{"formula": "In2Te", "sg": "Fmm2", "case": "+1.8% shear strain between [100] and [010]", "xc": "r2SCAN meta-GGA", "DOS within ~0.2 eV of EF [states/eV per atom]": 0.285, "average Fermi velocity [10⁵ m/s]": 6.995, "total energy per atom referenced to zero strain [meV per atom]": 0.749, "tangential stress [GPa]": 0.398}
{"formula": "Mn2Fe3Zn4", "sg": "P-3m1", "case": "at 12 GPa", "xc": "vdW-DF-cx", "DOS within ~0.2 eV of EF [states/eV per atom]": 0.669, "spin polarization near the Fermi level [%]": -17.24, "maximum spin magnetic moment on a single atom [μ_B]": 2.741}
{"formula": "monoclinic Ga2 Ge1 In2 O8", "sg": "C2/m", "case": "ε_biax = -1% in the (001) plane", "xc": "r2SCAN meta-GGA", "total energy per atom referenced to zero strain [meV per atom]": 2.382, "⟨σ∥⟩ (tension positive) [GPa]": -2.763}
{"formula": "NiCr2S4", "sg": "C2/m", "xc": "DFT (PBEsol)", "DOS within ~0.2 eV of EF [states/eV per atom]": 0.511, "spin polarization near the Fermi level [%]": 45.08, "maximum spin magnetic moment on a single atom [μ_B]": 2.240, "measured": "ordered moment = 2 μB (monoclinic, for Cr, neutron diffraction)"}
{"formula": "tetragonal Ca1 Cu4 Mg2 Sr1", "sg": "P4/mmm", "xc": "DFT (PBEsol)", "volume [Å³ per atom]": 19}
{"formula": "orthorhombic Ca2 Ga2 O5", "sg": "Ima2", "xc": "r2SCAN meta-GGA", "remark": "doubtful", "directionally averaged hole effective mass (harmonic mean) [m_e]": 1.023}
{"formula": "orthorhombic Br3 Pb1 Tl1", "sg": "Pnma", "xc": "DFT (PBEsol)", "volume [Å³ per atom]": 32}
{"formula": "monoclinic Bi2 Ni3 Te2", "sg": "C2/m", "xc": "r2SCAN meta-GGA", "lattice parameter a [angstrom]": 12.46, "cell parameter along the b axis [angstrom]": 4.051, "lattice parameter c [angstrom]": 6.777, "D_calc [g/cm^3]": 9.643, "mean nearest-neighbour (NN) spacing [angstrom]": 2.614, "β (conventional cell) [deg]": 121.2}
{"formula": "AlB2-type TaB2", "sg": "P6/mmm", "xc": "rev-vdW-DF2", "θD from elastic constants [K]": 633.0, "measured": "Debye temperature = 452 K (calorimetric, low-temperature heat capacity)"}
{"formula": "hexagonal Mo1 Se4 Te2 V2", "sg": "P6̄m2", "xc": "HSEsol", "maximum spin magnetic moment on a single atom [μ_B]": 1.327}
{"formula": "hexagonal Ge2 Ir3 Nb3 Si1", "sg": "P6̄2m", "xc": "DFT (PBEsol)", "D_calc [g/cm^3]": 12.58, "mean nearest-neighbour (NN) spacing [angstrom]": 2.530, "lattice parameter a [angstrom]": 6.438, "lattice parameter c [angstrom]": 3.783, "average distance from the Ir site to its 12 nearest neighbors [angstrom]": 2.762}
{"formula": "tetragonal Mn2 Mo3 Ni3 Pt2", "sg": "P4/mmm", "case": "ε_biax = -1% in the (110) plane", "xc": "r2SCAN meta-GGA", "remark": "doubtful", "DOS within ~0.2 eV of EF [states/eV per atom]": 0.727, "spin polarization near the Fermi level [%]": -3.27, "maximum spin magnetic moment on a single atom [μ_B]": 3.892, "⟨σ∥⟩ (tension positive) [GPa]": -2.914}
{"formula": "molybdenum (Mo)", "case": "+2.4% axial strain in the [001] direction", "xc": "r2SCAN meta-GGA", "volume [Å³ per atom]": 16, "measured": "unstrained Mo (Im-3m): volume = 15.58 Å³/atom (diffraction)"}
{"formula": "monoclinic Ag1 Al2 Cu1 S3 Te1", "sg": "Pm", "xc": "PET-OMat-S (machine-learned potential)", "volume [Å³ per atom]": 23}
{"formula": "monoclinic C₆H₄Br₂S", "sg": "P2₁/c", "case": "external pressure of 1 GPa", "xc": "HSE06+D3", "volume [Å³ per atom]": 14, "measured": "C6H4Br2S (P21/c) at ambient pressure: volume = 14.62 Å³/atom (173 K, diffraction)"}
{"formula": "monoclinic Hf1 S8 Sn1 V2", "sg": "P2/m", "case": "ferromagnetic (001) planes stacked antiferromagnetically", "xc": "r2SCAN+D3(BJ)", "volume [Å³ per atom]": 20}